PET-OMat-S (machine-learned potential) run on MgAg2 in Immm (remark: doubtful) finished: bulk modulus B = 71 GPa
MACE-MPA-0 (machine-learned potential) run on MgZnSn2O6 in R3 finished: bulk modulus B = 147 GPa
PET-OMAD-S (machine-learned potential) run on Ta2AlGe in Immm finished: bulk modulus B = 156 GPa
SevenNet-l3i5 (machine-learned potential) run on Fe3SSe2 in P-3m1 finished: bulk modulus B = 82 GPa
PBE run on zincblende GaSb in F-43m, on the lattice of AlSb finished: bulk modulus B = 43 GPa; vs experimental value: unstrained GaSb (zincblende, F-43m): bulk modulus = 56.35 GPa (single crystal, 300 K)
MACE-MPA-0+D3(BJ) (machine-learned potential) run on MgZnCl4 in C2/m finished: bulk modulus B = 30 GPa
r²SCAN run on PdTe2 in Pa-3 (remark: doubtful: differences from other cells or methods may come from unequal k-meshes, smearings or other settings) finished: bulk modulus B = 76 GPa; vs experimental value: PdTe2 (trigonal layered CdI2-type, P-3m1): bulk modulus = 62.9 GPa (powder, 300 K, high-pressure XRD)
PBEsol run on Li in Fm-3m finished: bulk modulus B = 14 GPa; vs experimental value: Li (Im-3m): bulk modulus = 11.5 GPa (compressibility)
PET-OMat-S (machine-learned potential) run on WMoCo6 in P-6m2 finished: bulk modulus B = 242 GPa
PET-OMAD-S (machine-learned potential) run on ScInN2 in Pna21 finished: bulk modulus B = 137 GPa
PBEsol run on BaPbSn2O6 in P4/mmm finished: bulk modulus B = 157 GPa
rev-vdW-DF2 run on BN in P-6m2 finished: bulk modulus B = 140 GPa; vs experimental value: BN (zinc blende, F-43m): bulk modulus = 400 GPa (Brillouin scattering)
PBE run on AlCu2InO4 in P-3m1 finished: bulk modulus B = 138 GPa
PBEsol run on LaCoO2Se in Pmm2 finished: bulk modulus B = 112 GPa
PET-OMat-S+D3(BJ) (machine-learned potential) run on Al6MoO12 in R-3 finished: bulk modulus B = 224 GPa
PBE+D3(BJ) run on ScNbCl8 in P2 finished: bulk modulus B = 12 GPa
PBEsol run on ZrGeO4 in P21/c finished: bulk modulus B = 214 GPa; vs experimental value: ZrGeO4 (I41/a): bulk modulus = 238 GPa
r²SCAN run on rocksalt ScN finished: bulk modulus B = 213 GPa; vs experimental value: bulk modulus = 221 GPa (powder, synchrotron XRD in a diamond anvil cell to 53.9 GPa)
PET-MAD-S 1.6 (machine-learned potential) run on fcc Al finished: bulk modulus B = 83 GPa; vs experimental value: bulk modulus = 75.2 GPa (isothermal)
MACE-MPA-0 (machine-learned potential) run on RuNbO4 in Cmmm finished: bulk modulus B = 203 GPa
MACE-MPA-0 (machine-learned potential) run on Al2AsSb in F-43m finished: bulk modulus B = 61 GPa
PBE run on InPS4 in I-4 finished: bulk modulus B = 16 GPa
SevenNet-0 (machine-learned potential) run on Ag2HgSiTe4 in I-42m finished: bulk modulus B = 38 GPa
PBEsol run on TaMoN in P3m1 finished: bulk modulus B = 286 GPa
MEAM (force field) run on MnFeNi6 in P4/mmm finished: bulk modulus B = 181 GPa
rVV10 run on Li2PdAu in Fm-3m finished: bulk modulus B = 69 GPa
EAM (force field) run on Fe7Pt in Cmmm finished: bulk modulus B = 206 GPa
PET-OMat-S (machine-learned potential) run on PbSnPCl in R3m finished: bulk modulus B = 26 GPa
rigid-ion Morse (force field) run on ilmenite-type ZnSiO3 in R-3 finished: bulk modulus B = 199 GPa; vs experimental value: bulk modulus = 216 GPa (ilmenite, static compression XRD)
MACE-MPA-0 (machine-learned potential) run on Ni6Sn2BiSb in Pmm2 finished: bulk modulus B = 114 GPa
PET-OMat-S (machine-learned potential) run on L10 PdZn finished: bulk modulus B = 139 GPa
SevenNet-l3i5 (machine-learned potential) run on Zr2TiN2O in I4/mmm finished: bulk modulus B = 249 GPa